When face-centered cubic zirconium is calculated with MACE-MPA-0 (machine-learned potential), the average volume per atom is 23.3 Å^3/atom. Experiment gives Zr (Im-3m) a volume of 23.72 Å³/atom (diffraction).
We ran PBE on CeZrO2S2 [R3m] (remark: doubtful) and found that its electron band mass is 3.23 m_0.
When a freestanding sheet of 1T-germanium(II) iodide (number of layers: 2) is calculated with rev-vdW-DF2, the mean nearest-neighbour distance is 3.017 Å, the height difference Δz between the highest and lowest atoms is 10.40 Å and the avg. interlayer spacing is 6.874 Å.
We ran LDA on a freestanding sheet of ordered In0.5Ga0.5S [R3m] (number of layers: 4) and found that its energy of cleavage is 0.25 J m-2.
When a sheet of Ni2STe [R3m] (1 layer) is calculated with PBE+D3(BJ), the near-Fermi-level density of states (DOS, window half-width ≈ 0.2 eV) is 0.644 states/eV per atom.
When ordered Ga0.5Al0.5Sb0.25As0.75 [R3m] is calculated with PBE0, the calculated smallest valence-to-conduction band gap at the same k-point is 1.139 eV.
When In substituting for Ti in TiPtS4 [P-3m1] (sublattice concentration 1/4) is calculated with PBE+D3(BJ), the unit-cell edge length a is 3.539 Å, the c-axis lattice parameter is 10.13 Å, the average distance from the dopant site to its 6 nearest neighbors is 2.585 Å and the relative change in mean atomic volume is 0.637 %.
We ran LDA on VSiC2(11-20) [R3m] (film 6.2 angstroms in thickness) and found that its calculated band gap is 0.00 eV.
We ran LDA on a sheet of MoSTe [P-3m1] (4 layers) and found that its E_vac − E_CBM is 5.23 eV.
When α-chromium metal(001) (film 9.9 angstroms in thickness) is calculated with MACE-MPA-0 (machine-learned potential), the surface formation energy is 3.44 J m-2. As measured, Cr (bcc, Im-3m) has a mean surface energy of 2.32 J/m² (value for 0 K).
We ran PBEsol on MoFe2B4(001) [Immm] (film 12.5 angstroms in thickness) and found that its work function is 4.71 eV.
We ran PBE+D3(BJ) on a neutral S interstitial in PdTaNbS6 [Cm] (27-atom supercell) and found that its maximum host-atom displacement is 0.201 Å.
We ran LAK on the (110) surface of AlN [F-43m] (6.2 Å film) and found that its E_vac − E_CBM is 2.92 eV. As measured, AlN (phase not stated) has an electron affinity of 1.9 eV (clean surface, approximate).
We ran PBE on In substituting for Ge in GeSi4 [Imma] (1 in 6) and found that its unit-cell edge length a is 3.911 Å, its b-axis lattice constant is 3.909 Å, its c-axis lattice parameter is 27.93 Å, its average distance from the dopant site to its 4 nearest neighbors is 2.556 Å and its relative change in mean atomic volume is 1.644 %.
We ran GFN1-xTB (tight binding) on In4AlGaP4As2 [C222] and found that its average volume per atom is 25.0 Å^3/atom.
When a freestanding sheet of ordered W0.5Mo0.5O3 [Pm] (number of layers: 2) is calculated with r2SCAN, the electron band mass is 0.56 m_0.
When YFe2B2(100) [I4/mmm] (film 5.4 angstroms in thickness) is calculated with PET-OMat-S (machine-learned potential), the surface formation energy is 2.48 J m-2.
We ran PBE on the (111) surface of vacancy-ordered double perovskite Cs2MoCl6 [Fm-3m] (6.1 Å film) and found that its net spin moment is 0.22 Bohr magnetons per atom.
When HfTiN(010) [Cmmm] (film 11.2 angstroms in thickness) is calculated with r2SCAN+rVV10, the near-Fermi-level density of states (DOS, window half-width ≈ 0.2 eV) is 0.762 states/eV per atom.
We ran vdW-DF-C09 on C40 NbSi2 [P6422] and found that its calculated band gap is 0.00 eV. When it is measured, the band gap is 0 eV (a metal, no gap).
When ordered In0.5Al0.5As(11-20) [P3m1] (film 6.2 angstroms in thickness) is calculated with PBEsol, the E_vac − E_CBM is 4.48 eV.
When Ga3P2As [P3m1] is calculated with HSE06@PBE, the calculated smallest valence-to-conduction band gap at the same k-point is 2.082 eV.
We ran PBE on BaAl2Si2 [Pnma] and found that its average volume per atom is 23.6 Å^3/atom. Measurements on it find a volume of 23.16 Å³/atom (298 K, diffraction).
We ran PBE0@PBE on a neutral O vacancy (site 3 of 3) in GeSi3O8 [Cmmm] (24-atom cell) and found that its calculated max. energy gap near EF is 4.783 eV and its calculated highest occupied to lowest unoccupied eigenvalue gap is 4.783 eV.